DFT results

When InSbS4 in P2/m is calculated with derived from AMSET without the carriers' screening of phonons (r2SCAN's bands fitted to HSE06's, with spin-orbit coupling), and from the phonons' Boltzmann equation (r2SCAN+rVV10), the n-type zT_max at 900 K with κ_lat extrapolated from 300 K is 0.287.
We ran DFT-PBEsol on orthorhombic NiGe in Pnma and found that its theoretical density is 8.32 g/cc, its formation energy with respect to competing phases is -36 meV atom⁻¹ and its D(E_F) is 0.29 per eV per atom.
We ran DFT-r2SCAN on LaCCl in C2/m and found that its net magnetic moment μ is 0.00 Bohr magnetons per atom.
When C15b ZrCu5 is calculated with DFT-PBEsol, the average volume per atom is 13.0 Å3/atom.
We ran r2SCANh on K2NaGaAs2 in Ibam and found that its ε_∞ is 6.18, its lowest zone-centre optical mode frequency is 77 1/cm and its highest zone-centre phonon wavenumber with the longitudinal-optical (LO) correction is 236 1/cm.
We ran DFT-r2SCAN on Ti2Nb8Mo in C2/m and found that its photon-energy span of the hyperbolic band is 0.00 eV, its chroma is 2, its perceptual lightness L* is 79, its redness (a*) is 2, its CIE b* is 0.0 and its lowest plasma energy ħω_p over all polarisations is 4.45 eV.
When Ca2PtIrO6 in C2/m is calculated with Meep, on r2SCAN with the gap of HSE06, the extinction ratio of the wire grid at 248 nm is 17.9 dB and the WGP transmission T (λ = 248 nm) is 54 %.
We ran DFT-r2SCAN on the ordered Mg0.75Zn0.25O(010) surface in Cm and found that its E_surf is 1.45 J/m2.
We ran linear response in r2SCAN on Sm4RhTl in F-43m and found that its λ is 0.50.
We ran r2SCAN+rVV10 on SnAsSe3 in R3m and found that its signed spin polarisation of the current (majority +, minority −) is 0.00 %, its rms electron velocity at the Fermi level is 4.27 10⁵ m/s, its ħω_p (minimum over directions) is 2.72 eV, its ρλ is 22.9 10⁻¹⁶ Ω m², its best-axis ρλ product is 20.8 10⁻¹⁶ Ω m² and its (ρλ)_max (worst axis) is 28.6 10⁻¹⁶ Ω m².
We ran DFT-r2SCAN on Sc5Sb4S in I4/mmm and found that its theoretical density is 5.15 g/cc, its formation energy with respect to competing phases is 55 meV atom⁻¹, its E_coh per atom is 4.60 eV per atom and its D(E_F) is 0.26 per eV per atom.
When ecandrewsite (ZnTiO3) is calculated with HSE06+D3, the E_f is -2.55 eV per atom. When it is measured, the formation enthalpy is -309.1 kcal/mol (298 K).
We ran r2SCAN+rVV10 on Ag2ZrTe3 in C2/m and found that its net magnetic moment μ is 0.00 Bohr magnetons per atom.
We ran DFT-r2SCAN on LuZnSn in P63mc and found that its E_f is -0.47 eV per atom.
When TaIr4Al3 in P4/mmm is calculated with DFT-r2SCAN, the average volume per atom is 14.4 Å3/atom.
When La2Pt4Cu3 in Cmce is calculated with DFT-r2SCAN, the net magnetic moment μ is 0.00 Bohr magnetons per atom.
We ran DFT-r2SCAN on BaGa2GeS6 in P1 and found that its calculated Kane energy at the minimum direct band gap is 0.38 eV.
When the (100) face of wakefieldite (YVO4) is calculated with DFT-r2SCAN, the ionisation energy is 7.57 eV.
We ran DFT-r2SCAN on the (101) surface of Nb2VC2 in C2/m and found that its WF is 3.60 eV.
When MoOBr3 in P21/c is calculated with r2SCAN+U+rVV10 (remark: the magnetic order is undecided), the net magnetic moment μ is 0.00 Bohr magnetons per atom.
We ran DFT-HSE06 on SrCd2P2 in P-3m1 and found that its calculated minimum direct band gap is 1.48 eV, its calculated band gap with SOC is 1.46 eV, its theoretical density is 5.18 g/cc and its formation energy with respect to competing phases is -93 meV atom⁻¹. In experiments on it, the band gap is 1.29 eV (a direct gap, at 298 K, by photoluminescence, on a powder).
When Zn3SeS2 in Fdd2 is calculated with perturbation theory (r2SCAN), the high-frequency dielectric constant ε_∞ used in the AMSET calculation is 5.7.
We ran r2SCAN+rVV10 on BaPbCl2F2 in P4mm and found that its bulk elastic modulus is 55 GPa.
We ran r2SCAN+rVV10 on ordered In0.5Al0.5N in Pmc21 and found that its net magnetic moment μ is 0.00 Bohr magnetons per atom.